{"formula": "VSnO4(100) surface", "sg": "Cmmm", "case": "9.7 Å film", "xc": "vdW-DF-C09", "remark": "doubtful", "work function [eV]": 6.73}
{"formula": "B20 manganese monosilicide(001) surface", "case": "4.5 Å film", "xc": "r2SCAN", "work function [eV]": 4.39}
{"formula": "ZrSnSe2Te2", "sg": "Pm", "case": "nanosheet, 1 layer", "xc": "PBE", "remark": "doubtful", "work function [eV]": 5.32}
{"formula": "MoNiSi", "case": "thin (110)-oriented layer, about 10 Å thick (on the ordered crystal's own axes)", "xc": "PBE", "work function [eV]": 4.76}
{"formula": "Ge", "sg": "Ia-3", "case": "(110) surface, 9.8 Å film, hydrogen-capped", "xc": "PW91", "work function [eV]": 4.35}
{"formula": "Sr3Fe2O5(010) surface", "sg": "Immm", "case": "5.7 Å film", "xc": "PBEsol", "work function [eV]": 2.50}
{"formula": "ReRh", "case": "thin (110)-oriented layer, about 10 Å thick ({100} on the underlying cubic axes), with Co for the outermost Rh", "xc": "PBE", "work function [eV]": 4.65}
{"formula": "IrCuAl4(11-20) surface", "sg": "R-3m", "case": "4.1 Å film", "xc": "r2SCAN", "work function [eV]": 4.53}
{"formula": "AuSe (gold monoselenide)", "sg": "C2/m", "case": "(010) facet, 5.6 Å film", "xc": "r2SCAN", "work function [eV]": 4.92}
{"formula": "V2CN(110) surface", "sg": "P4/mmm", "case": "8.3 Å film", "xc": "PBEsol", "work function [eV]": 4.11}
{"formula": "SrAg2Si2(100) surface", "sg": "I4/mmm", "case": "6.6 Å film", "xc": "r2SCAN+D3(BJ)", "work function [eV]": 3.82}
{"formula": "TaW", "sg": "Cmme", "case": "(010) surface, 4.6 Å film", "xc": "LDA", "work function [eV]": 4.89}
{"formula": "C (carbon)", "sg": "R-3m", "case": "nanosheet, 1 layer", "xc": "PBE+D2", "work function [eV]": 4.24, "experimental value": "C (P63/mmc): work function 4.8 eV (film, 7 layers, Kelvin probe force microscopy in ultra-high vacuum)"}
{"formula": "B1 indium nitride(001) surface", "case": "9.3 Å film", "xc": "PBEsol", "work function [eV]": 4.31}
{"formula": "CdAl(10-10) surface", "sg": "R-3m", "case": "6.0 Å film", "xc": "PBEsol", "work function [eV]": 4.30}
{"formula": "NbWMo", "sg": "Fmm2", "case": "(010) surface, 6.8 Å film", "xc": "PBE", "work function [eV]": 4.85}
{"formula": "AgCu2AuSn2(100) surface", "sg": "I4mm", "case": "4.2 Å film", "xc": "PBE+D3", "work function [eV]": 4.25}
{"formula": "AuIn", "case": "thin (110)-oriented layer, about 8 Å thick", "xc": "PBE", "work function [eV]": 4.35}
{"formula": "MoRu(11-20) surface", "sg": "P-6m2", "case": "5.5 Å film", "xc": "PBEsol", "work function [eV]": 4.43}
{"formula": "δ-tungsten mononitride(11-20) surface", "sg": "P-6m2", "case": "10.0 Å film", "xc": "LDA", "work function [eV]": 4.76, "experimental value": "WN (phase not stated): work function 5 eV"}
{"formula": "TiMnGa2(110) surface", "sg": "Pmmm", "case": "8.8 Å film", "xc": "PBEsol", "work function [eV]": 4.46}
{"formula": "HfSeTe", "case": "I(Te) in a sheet, 8.33% I", "xc": "PBEsol", "remark": "doubtful", "work function [eV]": 4.51}
{"formula": "rock salt tantalum carbide(110) surface", "case": "7.9 Å film", "xc": "PBEsol", "work function [eV]": 4.13, "experimental value": "TaC (Fm-3m): work function 3.93 eV (298 K)"}
{"formula": "NbSnPtSe4S2", "case": "nanosheet", "xc": "SCAN", "remark": "doubtful", "work function [eV]": 4.75}